DFT results

SevenNet-0 (machine-learned potential) predicts that K2PtSe2 (space group Cmc2_1) has a formation energy from the elements of -0.9 eV atom⁻¹. HSE06 hybrid DFT gives V4GaSn (space group P4/mmm) (on the lattice of V4GaGe) (remark: without LO-TO splitting) a top zone-centre optical mode of 390 cm⁻¹. r2SCAN+rVV10 gives Na5LiCl3Br3 (space group P1) (remark: doubtful) a m_h* (harmonic average over directions) of 2.377 mₑ. TM gives Pd9AlSn2 (space group P-3m1) an atomic volume of 15 Å^3/atom. HSE06 hybrid DFT gives Hf6N2O (space group P-31m) (at p = 7.5 GPa) (remark: without LO-TO splitting) a top zone-centre optical mode of 558 cm⁻¹. r2SCAN meta-GGA gives strontium hafnium oxide (SrHfO3) (space group Cmcm) an atomic volume of 13 Å^3/atom. RS-DDH predicts that Sr3CaO4 (space group Pm-3m) (+1% uniaxial strain along [001], other dimensions held) has a calculated lowest direct bandgap of 5.619 eV. AM05 gives Pb2Sb2O4BrCl (space group Amm2) an average electronic part of the relative permittivity of 5.829 and an orientationally averaged refractive index in the long-wavelength limit of 2.414. PET-OMAD-S (machine-learned potential) gives Ca2AgInSe4 (space group I-42m) a lowest zone-center optical phonon frequency (negative if imaginary) of 40.28 cm⁻¹, an average lattice thermal conductivity at 300 K of 0.673 W/m-K, a κ_L perpendicular to c at 300 K of 0.792 W/m-K, a c-axis lattice thermal conductivity at 300 K of 0.436 W/m-K and an orientation-averaged phonon thermal conductivity at 300 K for isotopically pure material of 0.674 W/m-K. r2SCAN meta-GGA gives Li2GaBO4 (space group I-4) (remark: doubtful) a m_h* (harmonic average over directions) of 2.476 mₑ. DFT (PBEsol) predicts that Zr6WPt (space group I4/mmm) (under uniaxial strain of -2.4% in the [110] direction) (remark: without LO-TO splitting) has a top zone-centre optical mode of 200 cm⁻¹. HSE06 hybrid DFT predicts that Na3Ba2CaP2As (space group Amm2) has a calculated VBM–CBM gap of 1.9 eV. r2SCAN meta-GGA predicts that Mg4ZnS2Se3 (space group Imm2) (-1.5% biaxial strain in the (001) plane) has a lowest zone-center optical phonon frequency (negative if imaginary) of 48.60 cm⁻¹, an average electronic part of the relative permittivity of 4.396 and an orientationally averaged refractive index in the long-wavelength limit of 2.097. WC gives KTlI2 (space group R3m) (under uniaxial strain of +3% in the [11-20] direction) (remark: without LO-TO splitting) a top zone-centre optical mode of 112 cm⁻¹. r2SCANh predicts that In4P3As (space group P-43m) has a calculated lowest direct bandgap of 1.250 eV. DFT (PBEsol) predicts that Y2Mn2CSi2 (space group C2/m) (at 1.5 GPa) has a magnetic moment per atom of 0.1 μB per atom. PET-OMAD-S (machine-learned potential) gives YCuSnS3 (space group P2_1/m) an atomic volume of 21 Å^3/atom. r2SCAN meta-GGA predicts that Cd2Sn2SSe2Te (space group Pmm2) has an atomic volume of 26 Å^3/atom. HSE06 hybrid DFT predicts that Y6InBiO2 (space group Fm-3m) has a calculated VBM–CBM gap of 0.0 eV. MACE-MPA-0 (machine-learned potential) predicts that LaTiPt2Al (space group I-4m2) has a formation energy from the elements of -1.0 eV atom⁻¹. mBJ gives GeS2 (space group I-42d) a calculated lowest direct bandgap of 3.716 eV. rVV10 gives rhombohedral Bi2Se3 (space group R-3m) (-1.5% uniaxial strain along [0001]) (remark: without LO-TO splitting) a top zone-centre optical mode of 169 cm⁻¹. Experiment gives unstrained Bi2Se3 (R-3m) a highest zone-centre phonon of 173 cm⁻¹ (Raman). DFT (PBEsol) predicts that MoFe2GaN (space group P4/mmm) has a C13 of 101.3 GPa, a C33 of 541.6 GPa, a C44 of 95.34 GPa, a max. atomic spin moment m_s of 1.789 Bohr magnetons, a Poisson's ratio (Voigt–Reuss–Hill average) of 0.274 and a longitudinal sound velocity v_l (polycrystalline) of 6.768 km s⁻¹. MACE-MPA-0 (machine-learned potential) predicts that Cs2TeN2 (space group R-3m) has a formation energy from the elements of -0.7 eV atom⁻¹. r2SCAN meta-GGA predicts that ZrAuCu4 (space group F-43m) (biaxially strained by -1.6% in the (111) plane) (remark: without LO-TO splitting) has a top zone-centre optical mode of 343 cm⁻¹. SG4 predicts that Rb2KTeH (space group P4/mmm) (under uniaxial strain of +3% in the [100] direction) (remark: without LO-TO splitting) has a top zone-centre optical mode of 687 cm⁻¹. AM05 gives MnGa2S2O2 (space group C2) (remark: not the ground state; doubtful: it includes the strain energy of another functional's geometry) a formation energy from the elements of -1.0 eV atom⁻¹. DFT (PBEsol) predicts that Mo2CuRh (space group P4/mmm) has a bulk resistivity at room temperature of 30 micro-ohm cm. AK13 predicts that Cd2Ge2PAs3 (space group C2) has a CBM effective mass of 0.08 mₑ. MS2 gives YNiMnZn (space group R3m) a mean density of states in a window of roughly ±0.2 eV centred on E_F of 0.625 states/eV per atom, an average Fermi velocity of 3.322 10⁵ m/s, a spin polarisation in the vicinity of the Fermi level of -13.78 % and a max. atomic spin moment m_s of 3.656 Bohr magnetons. optB88-vdW gives KRbCaZn2Se4 (space group Cm) (remark: doubtful: it includes the strain energy of another functional's geometry) a formation energy from the elements of -1.2 eV atom⁻¹. DFT (PBEsol) gives Sc4S7O (space group Cm) a m_h* (harmonic average over directions) of 0.753 mₑ, a polycrystalline shear modulus in the Voigt-Reuss-Hill approximation of 36.00 GPa, an E_VRH of 94.92 GPa, a highest phonon frequency at q = 0 for the cell used in the calculation of 664.2 cm⁻¹, a mixing energy relative to ScO2 and ScS2 in the C2/m structure of 79.76 meV per atom and a Poisson's ratio (Voigt–Reuss–Hill average) of 0.318.